Simulation summary

formula, symmetry, theory, bulk elastic modulus [GPa], experimental value
Dy6Zn23, "Fm-3m, cubic", r²SCAN, 86, -
NaCr2AmO8, I-4m2, r²SCAN, 75, -
KNaSO4, "P3m1, trigonal", r²SCAN, 40, -
HfZr2Ni4Sb4, "I-42m, tetragonal", r²SCAN, 119, -
CaIrPdGe2, "I-4m2, tetragonal", r²SCAN, 107, -
Dy2ZnS4, "Pnma, orthorhombic", r²SCAN, 72, -
ZnAl2Se2S2, Pm, r²SCAN, 44, -
Hf3Ni3Bi4, "I-43d, cubic", r²SCAN, 118, -
TaVMo6, "P4/mmm, tetragonal", r²SCAN, 256, -
Y3VB7, "Cmcm, orthorhombic", r²SCAN, 166, -
Ni2AuGe4, "R-3m, rhombohedral", r²SCAN, 122, -
LaYScZn, P4mm, r²SCAN, 46, -
Sr3Ca2Ag4, "C2/m, monoclinic", r²SCAN, 26, -
ZrTi5Zn4, "P4/mmm, tetragonal", r²SCAN, 119, -
Rb2USe3S, Immm, r2SCAN+rVV10, 32, -
BaInGe, "P63/mmc, hexagonal", r²SCAN, 40, -
ikunolite (Bi4S3), -, r2SCAN+rVV10, 37, -
C3H6ClN3O4, Cmc21, r2SCAN+rVV10, 20, -
HoIr2, Fd-3m, r²SCAN, 219, -
Nb4Pd, Fmmm, r²SCAN, 183, -
C4H10DyN3O12, "P-1, triclinic", r2SCAN+rVV10, 25, -
Cs3SbO4, Pnma, r2SCAN+rVV10, 31, -
YNi2B2C, I4/mmm, r²SCAN, 194, "bulk modulus 201.6 GPa (single crystal, 77 K, from ultrasonic single-crystal elastic constants)"
MnPtSe4, "C2/m, monoclinic", r2SCAN+rVV10, 39, -
Zr2TaTe6, "C2/m, monoclinic", r2SCAN+rVV10, 30, -
Ti4CuZn3, "P4/mmm, tetragonal", r²SCAN, 120, -
ZrNiGa, "P-62m, hexagonal", r²SCAN, 154, -
Nb2Pd3Se8, Pbam, r²SCAN, 25, -
NaBa3Ir2O9, "P63/mmc, hexagonal", r²SCAN, 91, -
CaCr2(P2O7)2, "P1, triclinic", r2SCAN+U, 90, -
WCl4, P-1, r2SCAN+U+rVV10, 18, -
Hf4N5, "I4/m, tetragonal", r²SCAN, 228, -